PBEsol gives O3-CrKS₂ an atomic volume of 19.6 A^3/atom. In the lab, CrKS2 (R-3m) shows a volume of 19.99 Å³/atom (diffraction).